r2SCAN+rVV10 predicts that Sn5InSb6 in P3m1, #156 has a V/N of 29.1 Å3/atom.

DFT-r2SCAN gives boron oxide (B2O3) in Imm2, #44 a V/N of 7.4 Å3/atom. In the lab, B2O3 (P3121) shows a volume of 9.05 Å³/atom (diffraction).